| Crystal | Symmetry | Case | experimental value | Theory | Remark | Result |
|---|---|---|---|---|---|---|
| LaAuGe2 | R-3m, no. 166 | - | - | r2SCAN meta-GGA | - | density 9.086 g/cm³; mean distance to the nearest neighbour 2.759 Å; lattice constant a 4.286 Å; lattice constant c 16.58 Å; mean distance from the Au site to its 6 nearest neighbours 2.662 Å |
| Li2Nb2Se3S | P3m1, no. 156 | - | - | DFT-LDA | - | lowest optical phonon at the zone centre (negative if imaginary) 51.82 cm⁻¹ |
| KSnH | P21/m, no. 11 | - | - | r2SCAN meta-GGA | - | calculated band gap 0.66 eV |
| Sc3As2S | Immm, no. 71 | at 5 GPa | - | r2SCAN+D3(BJ) | - | volume 18.4 Å³/atom |
| Sc6AlN7 | Immm | - | - | HSE06 hybrid DFT | without LO-TO splitting | top optical phonon 733 cm-1 |
| tetragonal yttrium dicarbide | - | - | a = 3.664, c = 6.169 Å (diffraction), density = 4.58 g/cm³ (X-ray density) | GGA-PBEsol | - | lattice constant a 3.624 Å; lattice constant c 6.150 Å; density 4.644 g/cm³; mean distance to the nearest neighbour 1.675 Å |
| Ca2Rh3Co | R-3m | - | - | GGA-PBEsol | - | volume 16.6 Å³/atom |
| In2AlN3 | P-3m1 | -0.8% biaxial strain in the (0001) plane | - | r2SCAN meta-GGA | - | volume 11.0 Å³/atom |
| ZrCu3S4 | I-42m, no. 121 | - | - | PET-MAD-S 1.6 (machine-learned potential) | - | shear modulus (Hill average) 13.78 GPa; Young's modulus (Hill average) 39.15 GPa; elastic constant C11 95.86 GPa; elastic constant C12 78.05 GPa; elastic constant C13 74.83 GPa; elastic constant C33 91.75 GPa |
| Hf2ZnN | R-3m, no. 166 | - | - | PET-OMat-S (machine-learned potential) | - | elastic constant C44 80.32 GPa; Poisson's ratio (Hill average) 0.250; longitudinal speed of sound in a polycrystal 4.571 km/s; transverse speed of sound in a polycrystal 2.638 km/s; elastic Debye temperature 348.8 K |
| TaNbNi2Ga2 | P-4m2, no. 115 | - | - | r2SCAN meta-GGA | - | volume 15.5 Å³/atom |
| BaCaPH | P63mc, no. 186 | - | - | r2SCAN meta-GGA | without LO-TO splitting | top optical phonon 903 cm-1 |
| BaAgAu2Zn | I-4m2, no. 119 | - | - | HSE12s+SOC | - | calculated band gap 0.00 eV |
| orthorhombic osmium diboride | Pmmn, no. 59 | at 1.5 GPa | OsB2 (orthorhombic, Pmmn) at ambient pressure: band gap = 0 eV (metallic, no gap) | r2SCAN meta-GGA | - | calculated band gap 0.00 eV |
| Cd2InAl3O8 | R-3m, no. 166 | - | - | PET-OMat-S (machine-learned potential) | - | lowest optical phonon at the zone centre (negative if imaginary) 126.5 cm⁻¹; mean lattice thermal conductivity at 300 K 10.33 W/(m K); lattice thermal conductivity across the c axis at 300 K 8.413 W/(m K); lattice thermal conductivity along the c axis at 300 K 14.18 W/(m K); mean lattice thermal conductivity at 300 K with a single isotope of each element 10.50 W/(m K) |
| Ag4ZnCuAl2 | Cmmm, no. 65 | on the lattice of Pd4ZnCuAl2 | - | GGA-PBEsol | without LO-TO splitting | top optical phonon 315 cm-1 |